First-principles data

K3Ta(O2)4 (potassium tetraperoxotantalate) (I-42m, no. 121) by G0W0 with the Bethe-Salpeter equation (from r²SCAN) (remark: estimated for the indirect exciton, with the direct one at 4.46 eV) => calculated E_g^opt (G0W0+BSE) 4.30 eV
Ruddlesden-Popper strontium orthotitanate (I4/mmm, no. 139) by G0W0 with the Bethe-Salpeter equation (from r²SCAN) (remark: estimated for the indirect exciton, with the direct one at 3.87 eV) => calculated E_g^opt (G0W0+BSE) 3.58 eV [experimental value: band gap = 3.33 eV (Ruddlesden-Popper n=1 layered perovskite, tetragonal, powder, UV-Vis diffuse reflectance)]
MgS2O7 (magnesium pyrosulfate) (P-1, no. 2) by G0W0 with the Bethe-Salpeter equation (from r²SCAN) => calculated E_g^opt (G0W0+BSE) 8.34 eV, lowest zero-momentum exciton energy E_X (G0W0/BSE) 8.34 eV, calculated E_b of the optical-gap exciton 1.83 eV
Ti4SnO10 (P42/mnm, no. 136) by G0W0 with the Bethe-Salpeter equation (from r²SCAN) => calculated E_g^opt (G0W0+BSE) 3.23 eV, lowest zero-momentum exciton energy E_X (G0W0/BSE) 3.23 eV, calculated E_b of the optical-gap exciton 0.29 eV
MgHfO3 (magnesium hafnate) (R3c, no. 161) by G0W0 with the Bethe-Salpeter equation (from r²SCAN) => calculated E_g^opt (G0W0+BSE) 7.00 eV, lowest zero-momentum exciton energy E_X (G0W0/BSE) 7.02 eV, calculated E_b of the optical-gap exciton 0.67 eV
BaHf(BO3)2 (R-3c, no. 167) by G0W0 with the Bethe-Salpeter equation (from r²SCAN) => calculated E_g^opt (G0W0+BSE) 6.71 eV, lowest zero-momentum exciton energy E_X (G0W0/BSE) 6.71 eV, calculated E_b of the optical-gap exciton 1.04 eV
Sn3F8 (tritin octafluoride) (P21/c, no. 14) by G0W0 with the Bethe-Salpeter equation (from r²SCAN) (remark: estimated for the indirect exciton, with the direct one at 5.47 eV) => calculated E_g^opt (G0W0+BSE) 5.28 eV
Ba2V2O7 (barium pyrovanadate) (P-1, no. 2) by G0W0 with the Bethe-Salpeter equation (from r²SCAN) => calculated E_g^opt (G0W0+BSE) 3.79 eV, lowest zero-momentum exciton energy E_X (G0W0/BSE) 3.83 eV, calculated E_b of the optical-gap exciton 2.26 eV [experimental value: band gap = 3.09 eV (powder, UV-visible absorption edge)]